First-principles data

At the PBEsol level, Ba₂CoHgO₄ (P2/m) shows a ρ of 5.550 g/cm3, an average nearest-neighbor distance of 2.034 angstrom, a cell length a of 6.607 angstrom, a lattice constant b of 4.078 angstrom, a unit-cell parameter c of 7.146 angstrom and an interaxial angle β in the conventional cell of 111.7 deg.
At the r2SCAN+D3(BJ) level, Sb₄TeSe₃Cl₄ (P3m1) shows a theoretical direct band gap of 1.243 eV.
According to PBEsol, ScPt₂Cu (P4/mmm) (keeping the ScPt₂Hg lattice) has a theoretical energy band gap of 0.00 eV.
According to r2SCAN, In₂Pb (Fm-3m) (remark: without LO-TO splitting) has a highest-frequency Γ mode without LO–TO splitting of 85 1/cm.
According to TM, thortveitite-type lutetium pyrosilicate (at 3 GPa) has a theoretical direct band gap of 4.551 eV. As measured, Lu2Si2O7 (C2/m) at ambient pressure has an optical gap of 7.15 eV (10 K, exciton peak in synchrotron VUV luminescence excitation).
According to PBEsol, Co₄PdRu₃ (P-6m2) (remark: not the ground state) has a heat of formation of 0.18 eV atom⁻¹.
According to r2SCAN, MnCo2InN (P4/mmm) (+1.6% uniaxial strain along [001], other dimensions held) (remark: doubtful) has an energy difference ΔE with respect to the unstrained lattice of 3.281 meV atom⁻¹ and a uniaxial normal stress (compression negative) of 5.465 GPa.
According to MACE-MPA-0 (machine-learned potential), CrCoPt₂ (P4/mmm) has a mean atomic volume of 14.0 Å³/atom. As measured, it has a volume of 13.66 Å³/atom (diffraction).
At the PET-OMat-S (machine-learned potential) level, Ce₂PdIn₈ (P4/mmm) (uniaxially strained by -3% along [100]) shows an energy difference ΔE with respect to the unstrained lattice of 5.962 meV atom⁻¹ and a uniaxial normal stress (compression negative) of -2.547 GPa.
According to MS-B86bl, Ba₂AuN (Cmcm) has a mean atomic volume of 27.9 Å³/atom.
At the MACE-MPA-0 (machine-learned potential) level, TiCoCu (Cmcm) shows a bulk modulus B of 148 GPa.
At the PBEsol level, NaSbS2 (P4/mmm) shows a ΔE (vs. C2/m phase) of 88.84 meV atom⁻¹.
At the r2SCAN level, HfTaTi₂O₈ (C2/m) shows a mean density of states in a window of roughly ±0.4 eV centred on EF of 0.240 states/eV per atom, a near-EF spin polarization of 80.04 % and a largest atomic spin magnetic moment of 0.431 Bohr magnetons.
According to LDA, Ca6SnSiNF (F-43m) (remark: doubtful: it includes the strain energy of another functional's geometry) has a heat of formation of -1.37 eV atom⁻¹.
At the r2SCAN level, Zn₄SeSTe₂ (Aem2) shows a mean atomic volume of 24.6 Å³/atom.
At the r2SCAN level, Pt₅CdSi (P4/mmm) shows a bulk modulus B of 213 GPa.
At the MACE-MPA-0 (machine-learned potential) level, Lu₃In₅ (Cmmm) (keeping the Sc₃In₅ lattice) shows a Hill shear modulus of 34.32 GPa, a Hill Young's modulus EH of 89.71 GPa, a polycrystalline Poisson's ratio ν (Hill average) of 0.307, a longitudinal sound speed in the polycrystalline material of 3.534 km s⁻¹, a transverse elastic wave velocity in the polycrystal of 1.865 km s⁻¹ and a Debye characteristic temperature from elastic data of 217.9 K.
According to rev-vdW-DF2, FeSi-type chromium monogermanide (uniaxially strained by -0.75% along [111]) has a mean density of states in a window of roughly ±0.2 eV centred on EF of 1.012 states/eV per atom, a near-EF spin polarization of 25.20 % and a largest atomic spin magnetic moment of 0.720 Bohr magnetons.
At the r2SCAN level, GaAlS₂ (I4/mcm) shows a mean atomic volume of 21.1 Å³/atom.
According to evGW0@r2SCAN, Rb₂CaSe₂O₈ (R-3m) (keeping the Rb₂PbSe₂O₈ lattice) has a theoretical direct band gap of 7.614 eV.
At the r2SCAN level, La₂YBiTe₂ (Imm2) (uniaxially strained by -2.4% along [001]) shows a cell length a of 4.615 angstrom, a lattice constant b of 6.473 angstrom, a unit-cell parameter c of 13.34 angstrom, a ρ of 6.923 g/cm3, an average nearest-neighbor distance of 3.179 angstrom and a distance from tellurium to the closest atom in its first coordination shell of 3.129 angstrom.
According to r2SCAN, LaCuS₃ (R-3c) has a heat of formation of -1.25 eV atom⁻¹.
According to PBEsol, RbKCdO₂ (I4mm) ((001) in-plane biaxial strain of +3%, no out-of-plane cell relaxation) has an effective mass of electrons of 0.63 m0.
According to HSE06, tantala (Ta₂O₅) (Pmmn) (uniaxially strained by -0.5% along [100]) has a theoretical direct band gap of 4.142 eV. In the lab, unstrained Ta2O5 (Amm2) shows a band gap of 4.0 eV (powder, diffuse reflectance).